* FeNi$_2$ in Cmmm, (100)-plane biaxial strain: -0.75%: PET-OMat-S (machine-learned potential) volume 11.0 Å³ per atom
* AlZrTaC3 in C2/c: PW91 volume 11.5 Å³ per atom
* Pt$_2$AuAg in P2/m: PET-MAD-S 1.6 (machine-learned potential) volume 16.2 Å³ per atom
* Ta$_2$NbWMo$_2$ in Cmm2: r²SCAN volume 16.7 Å³ per atom
* WZrGe$_2$Si$_2$ in Amm2: PBE volume 15.9 Å³ per atom
* TiO2 in P42/nmc: PBE volume 10.2 Å³ per atom; vs lab value: TiO2 (P42/mnm): volume 10.40 Å³/atom (diffraction)
* ordered Hf$_{0.5}$Zr$_{0.5}$O$_2$ in P$\bar{4}$m2, (001)-plane biaxial strain: +3%: revPBE volume 12.3 Å³ per atom
* ordered Sn$_{0.125}$Si$_{0.875}$ in P3m1: GFN1-xTB (tight binding) volume 23.0 Å³ per atom
* Ta$_6$NbC$_7$ in R$\bar{3}$m, under 9 GPa pressure: MACE-MPA-0 (machine-learned potential) volume 11.0 Å³ per atom
* B1 ZnO, (111)-plane biaxial strain: -1%: LDA volume 9.3 Å³ per atom; vs lab value: unstrained ZnO (P63mc): volume 11.80 Å³/atom (diffraction)
* VTaTiC$_3$ in P3m1: SevenNet-l3i5 (machine-learned potential) volume 10.2 Å³ per atom
* Mg$_2$LaNbO$_6$ in C2/m: AM05 volume 13.6 Å³ per atom